Computed values

[PBEsol] CdIn2GeO6 (space group R-3): atomic volume = 12.2 Å^3/atom
[r2SCAN] V6Mo3W (space group Amm2): atomic volume = 14.1 Å^3/atom
[r2SCAN] zinc metatitanate (ZnTiO3) (space group Cmc2_1): atomic volume = 10.5 Å^3/atom
[PBEsol] layered LiRhO2: atomic volume = 9.3 Å^3/atom
[r2SCAN] Au2PdZn (space group P4/mmm): atomic volume = 15.8 Å^3/atom
[r2SCAN0+SOC] InGaAl4N3P3 (space group Cm), +1.5% uniaxial strain along [100]: atomic volume = 15.7 Å^3/atom
[HSE06+D3] BeSe (space group P4/nmm), -0.5% uniaxial strain along [100]: atomic volume = 18.6 Å^3/atom
[SevenNet-0+D3(BJ) (machine-learned potential)] nitrogen (N) (space group C2/c), at 2 GPa: atomic volume = 16.3 Å^3/atom
[r2SCAN] SrCa5O6 (space group C2/m), (001) plane strained biaxially by -0.5%: atomic volume = 14.2 Å^3/atom
[BEEF-vdW] PtAg3 (space group P4/mmm): atomic volume = 17.7 Å^3/atom
[rVV10] HfTi2S3Se2Te (space group Cm): atomic volume = 23.2 Å^3/atom
[PET-OMAD-S (machine-learned potential)] PNO (space group P3_2): atomic volume = 11.3 Å^3/atom
[PBEsol] SrCd5 (space group P6/mmm): atomic volume = 24.5 Å^3/atom
[SOGGA11] Ti6Ni4InGa (space group I4/mmm): atomic volume = 15.8 Å^3/atom
[LAK] Mg2SeTe (space group R-3m): atomic volume = 23.9 Å^3/atom
[r2SCAN] MnAlF5 (space group Immm), (100) plane strained biaxially by +2.4%: atomic volume = 12.6 Å^3/atom [measured: unstrained MnAlF5 (Cmcm): volume 12.03 Å³/atom (diffraction)]